DFT results

compound, space group, system, experiment, method, remark, result
LiBiO2, Pbcm, -, LiBiO2 (Ibam): volume 14.51 Å³/atom (diffraction), DFT (r2SCAN), -, volume 15.8 Å³/atom
Y2Ni2Cu, Immm, -, -, DFT (r2SCAN), -, volume 17.8 Å³/atom
RbSbTe2, R-3m, -, -, r2SCAN+rVV10, -, calculated VBM–CBM gap 0.95 eV
Ir4BeAl3, P4/mmm, -, -, DFT (r2SCAN), -, bulk modulus K 257 GPa
ZrNbSb, I4/mmm, -, -, DFT (PBEsol), -, density ρ 8.23 g/cc; ΔE vs. competing phases 18 meV/atom; N(EF) 0.59 per eV per atom
As2Se6S, C2/m, (2 0 -1)-oriented surface, -, r2SCAN+D4, perhaps lowered by a distortion, surface energy 0.17 J/m²
Na2AuAs, Cmcm, -, -, "r2SCAN, harmonic", -, "lowest Γ-point optical phonon frequency (r2SCAN, negative if imaginary) 48 1/cm; maximum Γ-point phonon frequency ω_max (r²SCAN, no non-analytic term correction) 232 1/cm; lowest r2SCAN phonon frequency at zone-boundary points q = G/2 (negative if imaginary) 32 1/cm; frequency of the most unstable phonon mode from r2SCAN (negative, or 0 if all modes are stable) 0 1/cm; maximum phonon frequency (r2SCAN) 247 1/cm; average phonon frequency (r2SCAN) 124 1/cm"
Gd2ZrO5, C2/c, -, -, hybrid DFT (HSE06), -, max. atomic moment 6.84 μB; μ0M 0.00 T; energy by which FM order is favored over the best competing order -1 meV per magnetic atom
CoSn, P6/mmm, "(0001)-oriented surface, spin-paired calculation", -, RPBE, -, WF 4.36 eV
BaMg8Al4, I4/mmm, interstitial C, -, DFT (r2SCAN), -, change in cell volume induced by one extra carbon atom 4.5 Å^3; net cell magnetic moment change ΔM for one added C atom 0.00 μB
orthorhombic CaTiO3, -, -, -, r2SCAN+U, -, total magnetic moment per atom 0.00 μB per atom
SiO2, Ibam, point defect Ga_{Si}, -, "the study of a defect (r2SCAN, along one configuration coordinate)", -, FWHM of the defect emission band at 300 K 0.85 eV; defect Huang-Rhys factor S 17.2
SnTe5, P2/m, -, -, r2SCAN+rVV10, -, volume 32.2 Å³/atom
PbAs2O6, P-31m, -, -, an optimally tuned hybrid (PBE-based), -, SR exact-exchange weight from optimal tuning 24.8 %; spread of the WF selected for tuning 0.88 Å²
α-Eu2Mo3O12, -, -, -, DFT (r2SCAN), the magnetic order is undecided, max. atomic moment 5.96 μB; μ0M 0.59 T; energy by which FM order is favored over the best competing order 1 meV per magnetic atom
Na6PdSi2, R-3m, -, -, DFT (r2SCAN), -, total magnetic moment per atom 0.00 μB per atom
Sc2Pt, Pnma, -, -, DFT (r2SCAN), -, density ρ 7.75 g/cc; ΔE vs. competing phases -56 meV/atom; cohesive energy 5.63 eV per atom; N(EF) 0.96 per eV per atom
ordered GdGa0.875Al0.125O3, P-1, (2 0 -3)-oriented surface, -, DFT (r2SCAN), -, surface energy 1.39 J/m²
CdC4HO4N3·2H2O, P2_1/c, -, -, "a hybrid's calculation of manganese's light (HSE06 ΔSCF on r2SCAN+U's structure, scaled to measurement)", -, Mn²⁺ emission energy 1.72 eV
Cs2NaVO4, P21/m, (10-1) surface, -, r2SCAN+rVV10, -, semi-local DFT electron affinity (EA) 0.03 eV; ionization potential (semilocal DFT) 4.40 eV
La3Ni3Ga, Cmcm, -, -, DFT (r2SCAN), -, density ρ 7.42 g/cc; ΔE vs. competing phases 18 meV/atom; cohesive energy 4.48 eV per atom; N(EF) 0.84 per eV per atom
DyAg16Ga8Al7Te32, I-4, -, -, r2SCAN+rVV10, -, enthalpy of formation -0.37 eV per atom
MnW7(P2O7)8, P-1, -, -, r2SCAN+U, -, enthalpy of formation -2.33 eV per atom
Ti2TaSi2, P4/mbm, (001) surface, -, DFT (r2SCAN), "on the Ti side of (001), with the saddle 0.91 eV below the gas", H2O dissociation barrier starting from the gas-phase molecule at the r2SCAN level 0.00 eV
MgSiAsP, I212121, interstitial Mn, -, the study of a defect in DD-RSH-CAM (with r2SCAN's lattice and size correction), -, deepest defect level from the nearest band edge (DD-RSH-CAM) 0.22 eV
La4Pt3Ga, Pmm2, -, -, DFT (r2SCAN), -, total magnetic moment per atom 0.00 μB per atom
MnGaSi, P4/nmm, -, -, DFT (r2SCAN), -, enthalpy of formation -0.17 eV per atom
Fe2P-type Pt2Ge, -, -, -, DFT (r2SCAN), -, shear modulus of elasticity 34 GPa; elastic modulus 95 GPa
chalcopyrite ZnGeSb2, I-42d, start: r²SCAN, -, G0W0@r2SCAN, -, lowest direct Eg^QP (G0W0 from r2SCAN) 0.69 eV; lowest direct bandgap relative to the fundamental bandgap (one-shot GW from r2SCAN) 0.00 eV
LiNi4O5, I4/m, -, -, DFT (r2SCAN), -, max. atomic moment 1.49 μB; μ0M 0.00 T; spin polarization ratio at the Fermi energy (absolute value) 0.00 %; energy by which FM order is favored over the best competing order -42 meV per magnetic atom
RbLaS4, P4/nbm, -, -, "an optimally tuned hybrid (PBE-based, with a spin-orbit correction)", -, calculated direct–fundamental bandgap difference (optimally tuned hybrid functional) 0.47 eV
monoclinic Gd2MoO6, -, -, -, "r2SCAN+U (on a learned potential's structures, which DFT didn't relax again where its forces were small, with any size correction from that potential's own relaxations)", -, interstitial H migration barrier along the lowest-energy path 0.378 eV